| formula | space group | case | functional | remark | result | measured |
|---|---|---|---|---|---|---|
| ZnAlBS₄ | No. 82 | - | r²SCAN | - | shear modulus 36 GPa; modulus of elasticity in tension 93 GPa | - |
| PtGeSe | No. 29 | - | r²SCAN | - | aa component of the lattice thermal conductivity tensor at room temperature (BTE with r2SCAN force constants) 15.62 W/m-K; phonon thermal conductivity along b at room temperature from r²SCAN Boltzmann transport calculations 12.29 W/m-K; lattice thermal conductivity κL in the c direction at room temperature from the phonon BTE with the r2SCAN functional 17.17 W/m-K; phonon mean free path at 50% cumulative lattice thermal conductivity at room temperature (BTE, r2SCAN) 126.6 nm; mean κ_lat at room temperature with no phonon–isotope scattering (r2SCAN phonon BTE) 15.51 W/m-K; 4ph scattering rate Γ_4ph normalised by the total rate for heat-carrying modes at room temperature (BTE with r2SCAN force constants) 2.0 % | - |
| CaLa₂Se₄ | No. 122 | - | r2SCAN+rVV10 | - | magnetic moment per atom 0.00 Bohr magnetons per atom | - |
| Gd3GaO6 | R-3 | temperature: 300 | Boltzmann equation in r2SCAN | without scattering by spins | mean phonon thermal conductivity at room temperature calculated with the r2SCAN functional 6.2 W/m-K; 300 K lattice thermal conductivity (LTC) in the lowest-κ direction from r2SCAN Boltzmann transport calculations 5.62 W/m-K; anisotropy factor κ_lat(max)/κ_lat(min) at room temperature from the BTE with the r2SCAN meta-GGA 1.17 | Gd3GaO6 (Cmc21): thermal conductivity = 3.2 W/(m K) (polycrystal, 98% dense, 295 K, laser flash) |